Simulation summary

ordered CoGe0.4Si0.6 in #123, +2.25% equibiaxial strain in (001) by DFT (PBEsol) → electronic DOS in a window of about ±0.2 eV centered on the Fermi energy 0.789 states/eV per atom, spin polarisation of the electronic states near the Fermi level -26.89 %, largest atomic spin magnetic moment 0.601 Bohr magnetons, strain energy 6.240 meV per atom, average in-plane normal stress (+ tensile, − compressive) 3.178 GPa
SbB2N3 in Cmcm by TPSS → electronic DOS in a window of about ±0.4 eV centered on the Fermi energy 0.293 states/eV per atom
CdSn2ZnO4 in #44, at a pressure of 1.5 GPa by rev-vdW-DF2 → effective mass of electrons 0.78 m0
In6TeS2Se3, ultrathin sheet, strained -1.2% along both in-plane axes by DFT (PBE) (remark: doubtful) → valence band maximum below the vacuum level 5.93 eV
Li4BaN2 in I41/amd by DFT (PBE) → theoretical direct gap Eg,dir 0.997 eV
ordered GaP0.75As0.25 in #8, +3% strain along [010], no Poisson relaxation by DFT (PBE) → hole eff. mass (directional harmonic avg.) 0.168 m0, strain energy 7.914 meV per atom, longitudinal stress in uniaxial tension (+) or compression (−) 3.984 GPa
Si-III by DFT (LDA) (remark: doubtful) → Debye temperature ΘD from the average sound velocity 609.2 K [observed: Debye temperature 517 K (polycrystal, calorimetric, low-temperature heat capacity)]
Cs2NaInF6 in #225 by DFT (PBE) → lowest zone-center optical phonon frequency (negative if imaginary) 67.94 cm-1
Cu6InSn in #123 by MACE-MPA-0 (machine-learned potential) → c44 49.49 GPa
Cd4Hg4S7Se in #6, +0.5% equibiaxial strain in (001) by DFT (PBEsol) → volume 25.7 Å³ per atom
Ni2PBr in R3m by DFT (PBE) → heat of formation -0.05 eV atom⁻¹
MnFe2Ni3 in #51, ε_[001] = -0.75%, uniaxial by DFT (PBE) → theoretical band gap 0.00 eV
NiCu2Al3 in #123 by PET-OMat-S (machine-learned potential) → Hill shear modulus 41.34 GPa, E_VRH 112.3 GPa, c11 148.1 GPa, c12 124.9 GPa, c13 123.1 GPa, c33 152.2 GPa
VZrTi2Si8 in #38 by PET-MAD-S 1.6 (machine-learned potential) → lowest zone-center optical phonon frequency (negative if imaginary) 169.8 cm-1
CaMnSSe in #8, +1.6% strain along [100], no Poisson relaxation by DFT (PBEsol) → theoretical band gap 0.52 eV
GeSi2 in #164, ε_[1-100] = -1.2%, uniaxial by rSCAN (remark: doubtful: the k-points may have missed a band edge, or a crossing of bands) → effective mass of electrons 0.27 m0
HfZrWNb2N5 in #44 by SevenNet-l3i5 (machine-learned potential) → volume 11.3 Å³ per atom
ordered In0.5Al0.5Sb in #31, +0.75% equibiaxial strain in (100) by SevenNet-l3i5 (machine-learned potential) → lowest zone-center optical phonon frequency (negative if imaginary) 30.81 cm-1
tetragonal ZrO2, ε_[110] = -2.25%, uniaxial by rigid-ion Morse (force field) (remark: doubtful) → strain energy 11.46 meV per atom, longitudinal stress in uniaxial tension (+) or compression (−) -14.95 GPa
Ge2N2O in #36, -1.2% equibiaxial strain in (100) by DFT (PBE) → volume 14.1 Å³ per atom [observed: unstrained Ge2N2O (Cmc21): volume 13.68 Å³/atom (diffraction)]
Mn2PtCo in C2/m, at 7.5 GPa by DFT (PBEsol) → electronic DOS in a window of about ±0.2 eV centered on the Fermi energy 1.410 states/eV per atom, Fermi velocity averaged over the Fermi surface 2.713 10⁵ m/s
In2CS in P3m1, +2% biaxial strain in the (0001) plane by DFT (PBE) → strain energy 8.093 meV per atom, average in-plane normal stress (+ tensile, − compressive) 3.007 GPa
In4P2AsSb in #111 by DFT (PBE) → a 6.181 Å, c-axis length 6.203 Å, mass per unit volume 5.031 g/cc, mean distance to the closest neighbouring atom 2.652 Å
ZnSiN2 in #156 by DFT (PBE) → volume 10.8 Å³ per atom
fcc Ca in Fm-3m by DFT (PBEsol) → mass per unit volume 1.636 g/cc, mean distance to the closest neighbouring atom 3.860 Å, a 5.459 Å, average distance from the Ca site to its 12 nearest neighbors 3.860 Å [observed: density 1.55 g/cm³ (fc cubic, 293 K), a = 5.582 Å (face-centered cubic, 298 K)]
L12-ordered Au3Ag by DFT (PBEsol) → compression modulus 161 GPa
ScIn2AlO6 in R3 by DFT (PBEsol) → Hill shear modulus 79.72 GPa, E_VRH 208.9 GPa, c11 324.2 GPa, c12 157.0 GPa, c13 114.8 GPa
anti-Ruddlesden-Popper Sr4Sb2O in I4/mmm by MACE-MPA-0 (machine-learned potential) (remark: without LO-TO splitting) → highest Γ-point phonon frequency 258 cm-1
Na2VCS in #187 by PET-OMat-S (machine-learned potential) (remark: without LO-TO splitting) → highest Γ-point phonon frequency 613 cm-1
ScCu2GaO4 in P-3m1 by GW (G₀W₀@PBE) → theoretical band gap 1.99 eV
CoNi3Si4 in #6 by DFT (PBEsol) → electronic DOS in a window of about ±0.2 eV centered on the Fermi energy 0.293 states/eV per atom
ordered Hf0.5Zr0.5As2 in #31, ε_biax = +3% in the (100) plane, all other strains zero by DFT (LDA) → electronic DOS in a window of about ±0.4 eV centered on the Fermi energy 0.177 states/eV per atom, strain energy 28.62 meV per atom, average in-plane normal stress (+ tensile, − compressive) 8.091 GPa